DFT results

Formula & Symmetry & System & Functional & Remark & Result & lab value \\
\hline
Sc6ZnTe2 & P-62m & (10-10) surface, 6.7 Å film & HSE06 & - & work function 3.1 eV & - \\
monoclinic BeAg2SnTe2S2 & C2 & - & PET-OMat-S (machine-learned potential) & - & shear modulus (Hill average) 15.18 GPa; Young's modulus (Hill average) 40.74 GPa; highest zone-centre vibration of the computed cell 526.6 cm⁻¹; energy of mixing from BeAg2SnS4 and BeAg2SnTe4 in the I-4 structure 28.72 meV/atom; Poisson's ratio (Hill average) 0.342; longitudinal speed of sound in a polycrystal 3.459 km/s & - \\
Pt$_{2}$CuZn & R$\bar{3}$m, no. 166 & (11$\bar{2}$0)-oriented surface, film thickness 4.1 Å & HSE06 & doubtful: it includes the strain energy of another functional's geometry & surface energy 1.7 J/m² & - \\
Zn$_{4}$SSe$_{2}$Te & R3m, no. 160 & - & HSE06 & - & theoretical band gap 1.3 eV & - \\
Sc$_{4}$RhPd$_{2}$In & R$\bar{3}$m, no. 166 & Au substitutional on Pd (Au$_{Pd}$), 1 in every 8 substituted & PBEsol & - & substitution energy 0.1 eV & - \\
TiV$_{2}$Se$_{6}$ & - & neutral vacancy on the vanadium sublattice (v$_{V}$) in a sheet, periodic cell with 27 atoms & r2SCAN & - & density of states within about 0.4 eV of the Fermi level 0.389 states/eV per atom; spin polarisation near the Fermi level 40.54 %; net spin moment of the cell 2.782 μB; largest spin moment on one atom 1.080 μB & - \\
SrPdAuGa$_{2}$ & Cmme, no. 67 & Pt substitutional on Pd (Pt$_{Pd}$), 1 in every 6 substituted & r2SCAN & - & density of states within about 0.4 eV of the Fermi level 0.463 states/eV per atom & - \\
LaYO3 & P-6m2 & Zr substituting for La, 1 in 6 & HSE06 & - & substitution energy 0.6 eV & - \\
Ga$_{5}$P$_{2}$Sb$_{3}$ & Imm2, no. 44 & (100)-oriented surface, film thickness 6.2 Å & r2SCAN-L & doubtful: it includes the strain energy of another functional's geometry & surface energy 0.6 J/m² & - \\
HfZrGa$_{2}$ & C2, no. 5 & neutral vacancy on the Ga sublattice (V$_{Ga}$) (next to 2 Ga, 2 Hf and 5 Zr), periodic cell with 32 atoms & LDA & - & density of states within about 0.4 eV of the Fermi level 0.696 states/eV per atom & - \\
Ir$_{3}$PtCu$_{4}$ & C2/m, no. 12 & - & rVV10 & doubtful: it includes the strain energy of another functional's geometry & formation energy 0.2 eV per atom & - \\
Mn$_{2}$FeGa & Fm$\bar{3}$m, no. 225 & - & LDA & - & magnetic moment 1.8 μB per atom & Mn2FeGa (tetragonal Heusler (D0_22-type), I4/mmm): saturation moment per atom = 0.1775 μB (5 K, magnetometry) \\
MgZrZn$_{2}$ & - & thin film exposing the (110) face, thickness of about 9 Å, with substitution of the outermost Mg by In & HISS & - & theoretical band gap 0.0 eV & - \\
Hf$_{3}$TaRu$_{2}$ & P4/mmm, no. 123 & - & HSE03 & - & density of states within about 0.4 eV of the Fermi level 0.523 states/eV per atom & - \\
CeCo3B2 & P6/mmm & neutral Co vacancy, 36-atom cell, from the pure elements & HSE06 & doubtful: it includes the strain energy of another functional's geometry & formation energy 2.5 eV & - \\
NbN & I4$_{1}$md, no. 109 & (110)-oriented surface, film thickness 6.1 Å & HSE06 & - & theoretical band gap 0.7 eV & bulk NbN (Fm-3m): band gap = 0 eV (a metal, no gap) \\